DFT results

In2GaN3 (No. 156), shear strain of +4.5% between the [1-100] and [0001] directions by DFT-PBE => calculated smallest direct gap 0.212 eV
GeSi2N4 (Imma), +1.6% biaxial strain in the (001) plane by HSE06@PBE => calculated smallest direct gap 3.101 eV
LaBiFe2O6 (R3), +1% biaxial strain in the (0001) plane by DFT (LDA) => calculated smallest direct gap 0.903 eV [expt.: unstrained LaBiFe2O6 (orthorhombic perovskite, Pnma): band gap 2.17 eV (ceramic, UV-Vis-NIR diffuse reflectance)]
ordered Mg0.5Zn0.5S (No. 160) by PBE0@PBE => calculated smallest direct gap 4.335 eV
cubic Sb2O3 by r2SCAN+D3(BJ) => calculated smallest direct gap 3.655 eV [expt.: Sb2O3 (Pccn): band gap 3.32 eV (powder, UV-Vis diffuse reflectance)]
GaZnInO4 (No. 160), in the unit cell of GaCdInO4 by B3LYP => calculated smallest direct gap 2.781 eV [expt.: unstrained GaZnInO4 (R-3m): band gap 3.5 eV (single crystal)]
Cu3AgBr4 (No. 215) by SCAN => calculated smallest direct gap 0.733 eV
ordered Mg0.5Zn0.5O (No. 123), -1.6% [110] uniaxial strain by HSE06@PBE => calculated smallest direct gap 4.238 eV [expt.: Mg0.5Zn0.5O (alloy, P63mc): band gap 4.5 eV (film)]
GeInSbTe4, sheet by DFT-PBEsol (remark: doubtful: the gap is so narrow that the bands may be crossed or inverted) => calculated smallest direct gap 0.696 eV
cubic perovskite CsCdF3 (Pm-3m), +3% biaxial strain in the (111) plane by HSE06@PBE => calculated smallest direct gap 6.020 eV
CdS (No. 186), in the unit cell of CdSe by DFT-PBEsol => calculated smallest direct gap 0.793 eV [expt.: unstrained CdS (hexagonal, P63mc): band gap 2.42 eV]
HgZnSnSe2S2 (No. 5) by HSE06@PBE => calculated smallest direct gap 1.753 eV